Computed values

| crystal | symmetry | case | method | result | lab value |
|---|---|---|---|---|---|
| Re₃H | Immm | - | Meep, on r²SCAN | wire-grid PER at 248 nm 37.0 dB; 248 nm transmittance as a wire-grid polarizer 48 % | - |
| anatase (TiO₂) | - | - | HSE06 | smallest vertical energy difference, up to 5 eV, between the electron band and the next band near the conduction band edge in HSE06 0.64 eV | - |
| TiNbO₄ | Pnc2 | - | r²SCAN+U | calculated minimum direct band gap 0.96 eV | - |
| MgRh2TiO6 | R3 | - | r²SCAN+U, Reuss's bound at 300 K | Reuss bound on the bulk modulus at T = 300 K calculated with r²SCAN+U 206.5 GPa | - |
| Ti₆InSb | Pm3̄ | - | r²SCAN | net magnetization 0.87 μB per atom | - |
| WMoSe₂S₂ | Pm | temperature: 300 | r²SCAN+rVV10 | r2SCAN-BTE phonon thermal conductivity at 300 K, maximised over all directions 67.76 W m-1 K-1; isotropic average of the lattice thermal conductivity tensor at 300 K without isotopic disorder (phonon Boltzmann equation, r2SCAN meta-GGA) 43.96 W m-1 K-1; Λ at κ_cum/κL = 0.5 (r2SCAN phonon BTE, 300 K) 173.1 nm; a-axis lattice thermal conductivity at 300 K (r2SCAN, phonon BTE) 51.72 W m-1 K-1; κL along b at 300 K (r2SCAN, phonon BTE) 67.76 W m-1 K-1; lattice thermal conductivity along the c axis at 300 K (BTE, r2SCAN) 6.59 W m-1 K-1 | - |
| ScSbTe₃ (0001) surface | R3̄ | - | r²SCAN+D4 | surface energy γ 0.22 J/m^2 | - |
| Ir₂Pt₃P₁₀ | P2₁/c | - | HSE06 | calculated minimum direct band gap 1.47 eV; calculated Eg^SOC 1.20 eV | - |
| YAsO₄ | P2₁/c | - | r²SCAN | r2SCAN-BTE phonon thermal conductivity at 300 K, maximised over all directions 3.35 W m-1 K-1; lattice heat conductivity over linear thermal expansivity (λ_lat/α) at 300 K with the r2SCAN functional 0.47 MW/m | - |
| Ca₅Sm₂Rh | R3̄m | - | PBEsol | bulk elastic modulus 20 GPa | - |
| Zr₃NbBe₂B₆ | P6/mmm | - | r²SCAN | calculated density 5.87 g/cm^3; energy relative to the most stable decomposition products 26 meV atom⁻¹; cohesive energy of the solid 6.55 eV atom⁻¹; DOS(EF) 0.18 per eV per atom | - |
| ZnBe₇O₈ | P4̄2m | - | r²SCAN | calculated density 3.60 g/cm^3; energy relative to the most stable decomposition products 67 meV atom⁻¹; cohesive energy of the solid 5.92 eV atom⁻¹ | - |
| Ti₂O₃ | Cc | - | r²SCAN+U | bulk elastic modulus 194 GPa | Ti2O3 (R-3c): bulk modulus = 206 GPa (powder, synchrotron X-ray diffraction in a diamond anvil cell) |
| Nb5As4Se | P-6m2 | - | PBEsol | net magnetization 0.00 μB per atom | - |
| Cs2TlSb7 | P-1 | - | r²SCAN+rVV10 | calculated density 4.76 g/cm^3; energy relative to the most stable decomposition products 68 meV atom⁻¹; cohesive energy of the solid 2.55 eV atom⁻¹ | - |
| IrWO₆ | R3̄ | - | r²SCAN+U | atomic volume 12.9 A^3/atom | - |